## CaPr2S3 (space group P-3m1)
PBEsol+U+D3(BJ)-ATM results
magnetic moment: 0.9 μB per atom

## tetragonal AgPtCu (space group P4/nmm), in the CoPtCu lattice
DFT-HSE06 results
lowest optical phonon at the zone centre (negative if imaginary): 76.61 cm⁻¹

## rhombohedral MgHg3S2Se2 (space group R3m)
MACE-MPA-0 (machine-learned potential) results
lowest optical phonon at the zone centre (negative if imaginary): 17.19 cm⁻¹

## monoclinic Sc2AlN3 (space group C2/m), shear strain of +2.25% between the [010] and [100] directions
DFT-r2SCAN results
remark: without LO-TO splitting
highest zone-center phonon: 765 cm⁻¹

## In2SeS (space group Cm), +2% uniaxial strain along [010]
r2SCAN+D3(BJ) results
volume: 25 Å³ per atom

## chalcopyrite CuInS2 (space group I-42d), -2% biaxial strain in the (100) plane
WC results
energy relative to the unstrained cell: 4.115 meV/atom
mean in-plane stress, positive in tension: -1.524 GPa

## trigonal ZrSn2S3Se3 (space group P3m1)
evGW0@r2SCAN results
theoretical band gap: 1.0 eV

## monoclinic SrPb5Te6 (space group C2/m), pressurized to 1.5 GPa
DFT-PBEsol results
remark: doubtful
mean electronic relative permittivity: 21.83
long-wavelength refractive index (mean over directions): 4.672

## 21R-SiC (space group R3m)
DFT-r2SCAN results
remark: without LO-TO splitting
highest zone-center phonon: 961 cm⁻¹
experiment: SiC (3-layer polytype, F-43m): highest zone-centre phonon 795 cm⁻¹ (Raman)

## CaAu2Ag2 (space group I4/mmm)
DFT-r2SCAN results
lattice constant a: 3.994 Å
lattice constant c: 13.35 Å
density: 10.13 g/cm³
mean distance to the nearest neighbour: 2.830 Å

## tetragonal CuBiOTe (space group P4/nmm), -0.75% uniaxial strain parallel to [100]
DFT-r2SCAN results
lowest optical phonon at the zone centre (negative if imaginary): 32.46 cm⁻¹

## orthorhombic HfRhNiCu (space group Pmmm)
DFT-HSE06 results
remark: without LO-TO splitting
highest zone-center phonon: 239 cm⁻¹

## CsCl-type LiHg
DFT-PBEsol results
density of states within about 0.2 eV of the Fermi level: 0.299 states/eV per atom
mean Fermi velocity: 11.96 10⁵ m/s
shear modulus (Hill average): 19.82 GPa
Young's modulus (Hill average): 50.92 GPa
elastic constant C11: 52.18 GPa
elastic constant C12: 33.02 GPa

## cubic GeO (space group P213)
DFT-r2SCAN results
volume: 14 Å³ per atom

## tetragonal Rh2LiSi2 (space group P4/mbm)
SevenNet-0 (machine-learned potential) results
formation energy: -0.8 eV per atom

## chalcopyrite CuInTe2
PET-MAD-S 1.6 (machine-learned potential) results
volume: 30 Å³ per atom
experiment: volume 29.33 Å³/atom (diffraction)